Calculated properties

1. Na₄SnW₃O₁₂ in Cc: HSE06 hybrid DFT calculated band gap 4.42 eV
2. RbNbS2 in R3m: r2SCAN meta-GGA calculated band gap 0.80 eV
3. BaPbSn₂O₆ in R3: HSE06 hybrid DFT calculated band gap 3.83 eV
4. PdBe₅ in P6₃mc: r2SCAN meta-GGA calculated band gap 0.00 eV
5. PSCl in Ama2: HSE06 hybrid DFT calculated band gap 3.19 eV
6. Na₂GeO₃ in Cmc2₁: HSE06 hybrid DFT calculated band gap 4.97 eV
7. Rb₄K₆Tl₅Cl₁₅ in P4/mmm: HSE06 hybrid DFT calculated band gap 4.67 eV
8. ScBH in R-3m: r²SCAN+rVV10 calculated band gap 0.00 eV
9. Ca₅Ru₂Ge in I4/mcm: r2SCAN meta-GGA calculated band gap 0.00 eV
10. CuGaCl₄ in P-42c: HSE06+D3 calculated band gap 3.86 eV
11. natrotantite (Na₂Ta₄O₁₁): HSE06 hybrid DFT calculated band gap 5.05 eV; vs observed: band gap 4.1 eV (powder, UV-vis diffuse reflectance)
12. dolomite-type BaTi(BO₃)₂ in R-3, start: r²SCAN: GW (G0W0@r²SCAN) calculated band gap 5.00 eV
13. CsAgBr₂ in Cmcm: HSE06 hybrid DFT calculated band gap 3.32 eV
14. Th₃P₄ in I-43d: HSE06 hybrid DFT calculated band gap 0.65 eV; vs observed: band gap 0.44 eV (experimental value quoted from Schoenes et al.)
15. NaTl₂BiF₆ in Fm-3m: HSE06 hybrid DFT calculated band gap 4.93 eV
16. Gd₃NF₆ in Imm2: r2SCAN meta-GGA calculated band gap 3.18 eV